At the MACE-MPA-0 (machine-learned potential) level, monoclinic La4OsRhFe2Si8 (Cm, #8) shows a heat of formation of -0.7 eV atom⁻¹. At the DFT-PBEsol level, orthorhombic Cr3Fe2Ir4 (Immm, #71) (remark: not the ground state; doubtful: two programs disagree under PBEsol) shows a magnetic moment per atom of 0.4 μB/atom. At the r2SCAN+D3(BJ) level, a two-dimensional (2D) nanosheet of trigonal HfSeTe (P-3m1, #164) (thickness 1 layer) shows a VBM depth below vacuum of 5.0 eV. According to hybrid DFT (HSE06), a neutral vacant calcium site (Va_Ca) in monoclinic CaPt3B (Pm, #6) (cell size N_atoms = 30) has an average DOS within approximately ±0.4 eV of the Fermi level of 0.287 states/eV per atom. At the hybrid DFT (HSE06) level, monoclinic ZrTa8Nb2 (C2/m, #12) shows an average DOS within approximately ±0.4 eV of the Fermi level of 1.152 states/eV per atom. According to r2SCAN+SOC, orthorhombic Ir2Ni5Ga (Fmmm, #69) has an average DOS within approximately ±0.4 eV of the Fermi level of 1.237 states/eV per atom. At the DFT-PBEsol level, the (100) face of monoclinic TaNb2Al9 (C2/m, #12) (thickness t = 8.5 Å) shows a calculated bandgap of 0.0 eV. At the HSEsol level, the (010) face of monoclinic Cs2BeO2 (C2/m, #12) (thickness t = 5.9 Å) shows a calculated bandgap of 2.8 eV. According to BEEF-vdW, a neutral vacant sulfur site (Va_S) (site 4 of 6) in triclinic ordered Hf0.6Zr0.4S1.2Te0.8 (P1, #1) (30-atom cell, chemical potentials of the pure elements) (remark: doubtful: it includes the strain energy of another functional's geometry) has an E_form of 3.5 eV. At the DFT-PBEsol level, the (010) surface of Ca2CrSbO6 (P21/c) (11.0 Å film) shows an E_surf of 1.1 J/m². At the DFT (LDA) level, Mg2RhSi (P63/mmc) shows an average DOS within approximately ±0.2 eV of the Fermi level of 0.227 states/eV per atom. According to DFT (r2SCAN), Cs3GeF7 (P4/mbm) has a cell length a of 8.351 Å and a lattice parameter c of 6.257 Å. In the lab, it shows a = 8.402, c = 6.253 Å (diffraction). At the DFT (LDA) level, rhombohedral tantalum disulphide (R-3m, #166) shows an average DOS within approximately ±0.4 eV of the Fermi level of 0.457 states/eV per atom. At the MS1 level, monoclinic Rb3Tl3Cl2Br4 (Cm, #8) (remark: doubtful: it includes the strain energy of another functional's geometry) shows an E_mix (ref. Tl3ClBr2 and Rb3ClBr2, both P-3m1) of -1.851 meV atom⁻¹. At the DFT (r2SCAN) level, Sn substituting for Ge (next to 3 Hf and 6 Ru) in HfRuGe (Cc) (1 in 12) shows a cell length a of 10.10 Å, a lattice parameter b of 11.62 Å, a lattice parameter c of 6.751 Å, a ⟨d⟩ from the doped site to its 9 NNs of 2.746 Å and a relative variation of the volume per atom of 1.389 %. According to LDA+U, beta′-lithium nickel phosphate has a maximum spin magnetic moment on a single atom of 1.734 Bohr magnetons. Measurements on LiNiPO4 (olivine, Pnma) find an ordered moment of 2.2 μB (for Ni). According to DFT-PBEsol, tetragonal Sc6CoNiIn4 (I4/mmm, #139) has a magnetic moment per atom of 0.0 μB/atom. At the mBJ level, tetragonal In4Al4PNAs6 (I-42m, #121) shows an orientationally averaged effective hole mass (harmonic average) of 0.268 m_0. At the DFT (r2SCAN) level, hexagonal Sc2Co3Ga (P6_3/mmc, #194) (remark: doubtful: the cells may be in different spin or electronic states, so their differences needn't come from the stated change) shows an average DOS within approximately ±0.4 eV of the Fermi level of 1.203 states/eV per atom, a shear modulus (VRH average) of 63.52 GPa, a polycrystalline Young's modulus (Hill) of 167.5 GPa, an elastic tensor component C11 of 261.0 GPa, an elastic tensor component C12 of 94.97 GPa and an elastic tensor component C13 of 103.0 GPa. According to hybrid DFT (HSE06), a neutral selenium-on-silver antisite (Se_Ag) in monoclinic AgZnGaSe3 (Cm, #8) (cell size N_atoms = 36) has a calculated largest E_g near the Fermi energy of 0.459 eV and a calculated energy separation between the highest filled and lowest empty states of 0.000 eV. According to PET-OMat-S (machine-learned potential), a neutral vacant silver site (Va_Ag) (4-fold site) in tetragonal Sr2MgAg3Bi4 (P-4m2, #115) (30-atom cell, chemical potentials of the pure elements) has an E_form of -0.1 eV. According to HSE03, a two-dimensional (2D) nanosheet of tetragonal zirconium silicon telluride (P4/nmm, #129) (thickness 1 layer) has a calculated bandgap of 0.0 eV. At the LC-ωPBE level, a neutral F interstitial in TiV2MoO10 (P4) (28-atom cell) shows a calculated energy separation between the highest filled and lowest empty states of 6.428 eV, a net spin magnetisation per cell of 1 Bohr magnetons and a maximum spin magnetic moment on a single atom of 0.491 Bohr magnetons. According to DFT (LDA), a neutral vacant arsenic site (Va_As) in tetragonal B2AsP (P-4m2, #115) (cell size N_atoms = 32) (remark: doubtful) has a net spin magnetisation per cell of 0.366 Bohr magnetons and a maximum spin magnetic moment on a single atom of 0.029 Bohr magnetons. According to DFT-PBEsol, the (100) face of orthorhombic KPdH (Cmcm, #63) (thickness t = 5.4 Å) has a conduction band minimum below the vacuum level of 1.9 eV. According to hybrid DFT (HSE06), a neutral sulfur-on-silver antisite (S_Ag) in orthorhombic RbAgZnS2 (Cmme, #67) (40-atom cell, chemical potentials of the pure elements) (remark: doubtful: it includes the strain energy of another functional's geometry) has an E_form of 1.7 eV. According to DFT (r2SCAN), a neutral tin-on-selenium antisite (Sn_Se) in tetragonal LaSnSe (I4/mmm, #139) (30-atom cell, chemical potentials of the pure elements) (remark: doubtful) has an E_form of 2.1 eV. According to DFT (r2SCAN), a neutral vacant iron site (Va_Fe) in hexagonal FeIrGa (P-62m, #189) (27-atom cell, chemical potentials of the pure elements) has an E_form of 1.2 eV. At the hybrid DFT (HSE06) level, sulfur on the boron site (S_B) (site 2 of 4) in orthorhombic B3Si (Imma, #74) (substituted fraction x = 1/48) shows a calculated largest E_g near the Fermi energy of 1.050 eV and a calculated energy separation between the highest filled and lowest empty states of 0.000 eV. Experimentally, undoped B3Si (Imma) has a band gap of 2.0 eV (diffuse reflectance). According to hybrid DFT (HSE06), germanium on the nickel site (Ge_Ni) in L10 NiFe (P4/mmm, #123) (doped with 25% germanium) has an average DOS within approximately ±0.4 eV of the Fermi level of 0.363 states/eV per atom, a spin polarization near E_F of -37.77 %, a net spin magnetisation per cell of 13.74 Bohr magnetons and a maximum spin magnetic moment on a single atom of 3.183 Bohr magnetons. At the DFT-PBEsol level, lead on the gallium site (Pb_Ga) in hexagonal Zr6FeGa2 (P-62m, #189) (substituted fraction x = 1/6) shows an average DOS within approximately ±0.4 eV of the Fermi level of 1.030 states/eV per atom. At the r2SCAN+rVV10 level, a neutral tin-on-manganese antisite (Sn_Mn) (site 1 of 2) in rhombohedral MgMn2SnO6 (R3, #146) (cell size N_atoms = 40) shows a net spin magnetisation per cell of 29 Bohr magnetons and a maximum spin magnetic moment on a single atom of 4.115 Bohr magnetons.